Computed values

[PW91] ordered MoSi₀.₅Ge₁.₅ (#6), external pressure of 5 GPa: volume = 15.4 Å³/atom
[PBE] Al₄HfZrC₅ (#160), biaxially strained by -1.6% in the (0001) plane: volume = 11.7 Å³/atom
[MACE-MPA-0 (machine-learned potential)] TiMo₃N₄ (#10), biaxially strained by -1.6% in the (100) plane: volume = 9.8 Å³/atom
[r2SCAN] wurtzite AgBr (P63mc): volume = 30.5 Å³/atom; vs experimental value: AgBr (Fm-3m): volume 24.04 Å³/atom (diffraction)
[PBE] ordered Sc₀.₈₇₅In₀.₁₂₅N (#12), biaxially strained by +0.5% in the (010) plane: volume = 11.8 Å³/atom
[PBE] Zr₃Te₂S (#155), biaxially strained by +1.6% in the (0001) plane: volume = 22.5 Å³/atom
[PET-OMat-S (machine-learned potential)] ζ′-Au₅Sn, -1.5% [1-100] uniaxial strain: volume = 18.9 Å³/atom; vs experimental value: unstrained Au5Sn (R32): volume 17.88 Å³/atom (diffraction)
[PBEsol] Fe₃Co₂Ni (#65), -1.5% [100] uniaxial strain: volume = 10.9 Å³/atom
[r2SCAN] kappa-Co₃AlC: volume = 10.0 Å³/atom
[r2SCAN] ordered InAs₀.₇₅Sb₀.₂₅ (#38): volume = 30.0 Å³/atom
[PBE+D3(BJ)] ZnHg₅S₆ (#6): volume = 24.9 Å³/atom
[optB88-vdW] HfGeSi (#43), external pressure of 1.5 GPa: volume = 17.2 Å³/atom
[SevenNet-l3i5 (machine-learned potential)] YSc₂In₂N₅ (#8): volume = 12.9 Å³/atom
[rigid-ion Morse (force field)] cubic BaZrO3 (Pm-3m), -2.25% biaxial strain in the (001) plane: volume = 14.3 Å³/atom; vs experimental value: unstrained BaZrO3 (Pm-3m): volume 14.73 Å³/atom (diffraction)
[PBEsol] NiCuAl5 (Cm): volume = 14.3 Å³/atom
[r2SCAN] Pb₂OF₂ (#65): volume = 17.8 Å³/atom; vs experimental value: Pb2OF2 (P42/nmc): volume 19.02 Å³/atom (diffraction)